First-principles data

Crystal	Symmetry	Case	Method	Result	lab value
Ti<sub>6</sub>Si<sub>2</sub>As	P-62m, #189	-	r²SCAN	density of electronic states g(E) within roughly 0.2 eV on either side of the Fermi level 0.379 states/eV per atom	-
Cd<sub>2</sub>AgZn	Pm, #6	-	HSE	density of electronic states g(E) within roughly 0.2 eV on either side of the Fermi level 0.226 states/eV per atom	-
WNb<sub>2</sub>C<sub>3</sub>	Amm2, #38	-	LDA	density of electronic states g(E) within roughly 0.2 eV on either side of the Fermi level 0.633 states/eV per atom	-
TiGe	Immm, #71	-	v2-sregTM	density of electronic states g(E) within roughly 0.2 eV on either side of the Fermi level 0.640 states/eV per atom	-
Zr2CoNi	P21/m	at 12 GPa	GGA-PBEsol	density of electronic states g(E) within roughly 0.2 eV on either side of the Fermi level 0.759 states/eV per atom	-
HfSeTe	P3m1	at 1.5 GPa	LDA (VWN)	density of electronic states g(E) within roughly 0.2 eV on either side of the Fermi level 0.226 states/eV per atom; average v<sub>F</sub> 3.796 10⁵ m/s	-
Ta<sub>2</sub>Si	P-3m1, #164	-	r2SCAN+rVV10	density of electronic states g(E) within roughly 0.2 eV on either side of the Fermi level 0.359 states/eV per atom; average v<sub>F</sub> 5.136 10⁵ m/s	-
SrZn	Cmcm, #63	using the SrAl cell parameters	GGA-PBEsol	density of electronic states g(E) within roughly 0.2 eV on either side of the Fermi level 0.935 states/eV per atom; average v<sub>F</sub> 3.606 10⁵ m/s; isotropically averaged Drude plasma energy 4.178 eV; direction-averaged ρλ 14.68 10⁻¹⁶ Ω m²	-
L12 Mn<sub>3</sub>Ge	-	+2% equibiaxial strain in (001), other strain components zero	LAK	density of electronic states g(E) within roughly 0.2 eV on either side of the Fermi level 0.960 states/eV per atom; average v<sub>F</sub> 3.792 10⁵ m/s; spin polarization near the Fermi level -62.80 %; max. atomic spin moment m<sub>s</sub> 3.988 Bohr magnetons	unstrained Mn3Ge (Pm-3m): ordered moment = 0.87 μB (powder, for Mn, saturation magnetisation per Mn)
Sn<sub>5</sub>Ge<sub>2</sub>Si<sub>3</sub>	Imm2, #44	biaxial ε<sub>∥</sub> = -0.8%, (100) plane	r²SCAN	density of electronic states g(E) within roughly 0.2 eV on either side of the Fermi level 0.078 states/eV per atom; total energy per atom referenced to zero strain 1.247 meV atom⁻¹; mean in-plane stress σ<sub>∥</sub> (positive = tensile) -0.924 GPa	-
ScPd<sub>6</sub>Sb	P4/mmm, #123	-	optB88-vdW	density of electronic states g(E) within roughly 0.2 eV on either side of the Fermi level 0.353 states/eV per atom	-
1T-NbSe<sub>2</sub>	-	pressurized to 2 GPa	LDA	density of electronic states g(E) within roughly 0.2 eV on either side of the Fermi level 0.530 states/eV per atom; average v<sub>F</sub> 5.327 10⁵ m/s	-